DFT results

## RuPdAs (ruthenium palladium arsenide) (space group #216)
r2SCAN+rVV10 results
near-Fermi-level density of states (DOS, window half-width ≈ 0.2 eV): 0.435 states/eV per atom
mean Fermi speed: 6.653 10⁵ m/s

## La2SnN2Se2 (space group #139)
HSE06 results
ΔHf: -1.33 eV/atom

## intermetallic Ag4Ir5 (space group #139), lattice parameters set to Ag4Cu5 values
r2SCAN results
average nearest-neighbour interatomic distance: 2.621 Å
average distance from the Ir site to its first coordination shell: 2.804 Å

## HgPb3Se2Te2 (space group Cmmm)
GFN1-xTB (tight binding) results
modulus of rigidity (Hill average): 42.06 GPa
E_Hill: 108.6 GPa
Hill-averaged Poisson ratio: 0.290
vL (polycrystal): 3.906 km/s
speed of sound (shear waves, polycrystal): 2.123 km/s
θD from elastic constants: 233.7 K

## intermetallic W5Mn3 (space group #123)
r2SCAN results
V/N: 14.6 Å3/atom

## Pb4HgTe5 (lead mercury telluride) (space group #139), +2% biaxial strain parallel to (001)
PET-MAD-S 1.6 (machine-learned potential) results
energy difference ΔE with respect to the unstrained lattice: 7.887 meV atom⁻¹
direction-averaged in-plane stress σip (positive for tension): 1.744 GPa

## AgKIn2O2 (silver potassium indium oxide) (space group #8)
MACE-MPA-0 (machine-learned potential) results
ΔHf: -0.97 eV/atom

## In4N2AsSb (space group #156)
LDA results
V/N: 22.0 Å3/atom

## Rh3Pt2 (space group R-3m)
PBEsol results
ΔHf: -0.01 eV/atom

## intermetallic MgNi5Sn (space group #123)
PBEsol results
elastic constant C33: 220.9 GPa
elastic constant C44: 73.99 GPa
Hill-averaged Poisson ratio: 0.364

## MnNiSn (space group P63/mmc)
r2SCAN results
lowest q = 0 optical phonon frequency ν_opt (minus sign if imaginary): 82.89 cm^-1

## Ga2Al2NAs3 (space group #8), lattice parameters set to Ga2Al2NP3 values
HSE06 results
calculated direct gap Eg,dir: 0.342 eV

## InAl3BN5 (space group #160)
HSEsol results
calculated direct gap Eg,dir: 2.298 eV

## Ge3Bi2Se6 (space group #160), at 0.5 GPa
rev-vdW-DF2 results
V/N: 25.4 Å3/atom

## K4ThSe4 (space group C2/m)
r2SCAN results
bulk modulus B: 20 GPa

## Sc2SnTeSe4 (space group #1)
PBEsol results
ΔHf: -0.90 eV/atom

## HfW3C2N2 (space group #166), lattice parameters set to HfTi3C2N2 values
HSE06 results
calculated band gap: 0.00 eV

## Cs2PdHgBr6 (cesium palladium mercury bromide) (space group #139), under uniaxial strain of -3% in the [100] direction, other dimensions fixed
PBEsol results
energy difference ΔE with respect to the unstrained lattice: 2.743 meV atom⁻¹
stress along the uniaxial loading direction (positive for tension): -0.936 GPa

## Au2CdSiS3Se (space group #8)
HSE06 results
V/N: 23.3 Å3/atom

## 1T-Gd2CCl2 (space group P-3m1)
HSE06+D3(BJ) results
remark: doubtful: it includes the strain energy of another functional's geometry
ΔHf: -1.67 eV/atom

## intermetallic MnAu9Cu2 (space group #123), at 15 GPa
PBEsol+DMFT results
largest local d moment surviving at long times in the paramagnet: 3.953 Bohr magnetons
max. instantaneous d moment: 4.033 Bohr magnetons

## intermetallic TaCo2Al5 (space group #139)
HSE06 results
near-Fermi-level density of states (DOS, window half-width ≈ 0.2 eV): 0.103 states/eV per atom
modulus of rigidity (Hill average): 121.2 GPa
E_Hill: 291.0 GPa
elastic constant C11: 323.8 GPa
elastic constant C12: 89.31 GPa
elastic constant C13: 87.96 GPa

## Sc2NiAlO6 (space group R3)
PBEsol results
near-Fermi-level density of states (DOS, window half-width ≈ 0.2 eV): 0.416 states/eV per atom
degree of spin polarisation around EF: 100 %
largest atomic spin magnetic moment: 0.737 Bohr magnetons

## B1 InP, -1% biaxial strain parallel to (001)
r2SCAN results
V/N: 20.5 Å3/atom
measured: unstrained InP (F-43m): volume 25.27 Å³/atom (diffraction)

## InCuAl2O4 (indium copper aluminum oxide) (space group #187), under uniaxial strain of -1.5% in the [11-20] direction
r2SCAN results
lowest q = 0 optical phonon frequency ν_opt (minus sign if imaginary): 60.82 cm^-1

## intermetallic TiAl3Cu12 (space group #42), under uniaxial strain of +0.5% in the [100] direction
PET-OMAD-S (machine-learned potential) results
V/N: 12.1 Å3/atom

## tetragonal SiS2 (space group I-42d), at 3 GPa
DD-PBE0 results
calculated direct gap Eg,dir: 4.198 eV

## C2H4N2S2 (space group #14)
evGW@r2SCAN results
calculated band gap: 4.62 eV

## RbKAuP (space group P21/m)
HSE06 results
mass density: 4.845 g cm⁻³
average nearest-neighbour interatomic distance: 2.902 Å
lattice parameter a: 6.210 Å
unit cell dimension b: 6.366 Å
c-axis lattice parameter: 6.391 Å
conventional-cell β: 107.0 deg

## CdLa2MnO6 (cadmium lanthanum manganese oxide) (space group #146), ordering with R3 symmetry, 43% of pairs unlike
PBEsol results
ΔHf: -2.46 eV/atom

## HgCl2 (mercury chloride) (space group #62)
RS-DDH results
calculated direct gap Eg,dir: 5.365 eV
measured: band gap 4.4 eV

## Ag2PbMo2O8 (silver lead molybdenum oxide) (space group #166)
OFR2 results
average electron effective mass: 1.31 m0